With r²SCAN, we obtain for gamma-Mg17Al12 a computed E_gap of 0.00 eV.

Calculations on Na3AlSe3 (space group P21/c) with HSE yield a computed E_gap of 3.49 eV.

With r²SCAN, we obtain for TiAu6In (space group C2/m) a computed E_gap of 0.00 eV.

Calculations on Fr3CoBr5 (space group I4/mcm) with HSE yield a computed E_gap of 4.06 eV.

Calculations on CaTi2Sb2O (space group P4/mmm) with r²SCAN yield a computed E_gap of 0.00 eV.

Calculations on HgIn2NpCl6 (space group R3) with HSE yield a computed E_gap of 2.05 eV.

With HSE, we obtain for HfTi7N8 (space group Fm-3m) a computed E_gap of 0.00 eV.

Calculations on TaNiTe5 (space group Cmcm) with HSE yield a computed E_gap of 0.00 eV.

With r²SCAN, we obtain for Sc4TiIn5 (space group P4/mmm) a computed E_gap of 0.00 eV.

Calculations on La5Pd2Bi (space group I4/mcm) with r²SCAN yield a computed E_gap of 0.00 eV.

Calculations on gadolinium oxycyanamide (Gd2O2(CN2)) (space group P-3m1) with r²SCAN yield a computed E_gap of 4.12 eV.

Calculations on Sr4N2S (space group Cmcm) with HSE yield a computed E_gap of 1.32 eV.

Calculations on RbCaBiBr6 (space group P312) with r²SCAN+rVV10 yield a computed E_gap of 3.86 eV.

With HSE, we obtain for Pb2CdUO8 (space group Cmmm) a computed E_gap of 2.50 eV.

With r²SCAN, we obtain for BaCaHfSnO6 (space group F-43m) a computed E_gap of 4.69 eV.

With HSE, we obtain for HoErGeBr2 (space group P3m1) (remark: 4f levels left out) a computed E_gap of 0.42 eV.

With r²SCAN+U+rVV10, we obtain for Cs2Mn3I8 (space group C2/m) a computed E_gap of 3.19 eV.

Calculations on ScRu2In (space group P4/mmm) with HSE yield a computed E_gap of 0.00 eV.

Calculations on Mn2Ta2O7 (space group C2/m) with HSE yield a computed E_gap of 4.19 eV.

With HSE, we obtain for Na6RhF12 (space group P-1) a computed E_gap of 0.74 eV.

With HSE, we obtain for C4H12F10N2Th2 (space group P21/c) a computed E_gap of 9.06 eV.

Calculations on Ba2InO (space group Cmcm) with HSE yield a computed E_gap of 0.00 eV.

With HSE, we obtain for Cs3CaZn2F9 (space group P-3m1) a computed E_gap of 7.44 eV.

With HSE, we obtain for lanthanum lutetium oxide (LaLuO3) (space group R-3) a computed E_gap of 5.37 eV. In experiments on LaLuO3 (Pnma), the optical gap is 5.6 eV (at an unstated temperature, on a single crystal).

With r²SCAN, we obtain for Ba6Zn5In (space group Cmmm) a computed E_gap of 0.00 eV.

With HSE, we obtain for LiCrS2 (space group P-3m1) a computed E_gap of 2.48 eV.

Calculations on ilmenite-type ZnMnO3 with HSE yield a computed E_gap of 3.30 eV.

Calculations on Cs4NaAu3 (space group Pmm2) with HSE yield a computed E_gap of 0.00 eV.

With HSE, we obtain for K2CdP2O7 (space group C2/c) a computed E_gap of 5.91 eV.

Calculations on BaSrBiNbO6 (space group P222) with HSE yield a computed E_gap of 3.39 eV.

With HSE, we obtain for Li2PbI4 (space group C2/m) a computed E_gap of 3.13 eV.

With HSE, we obtain for C15H14O3 (space group Pc) a computed E_gap of 3.03 eV.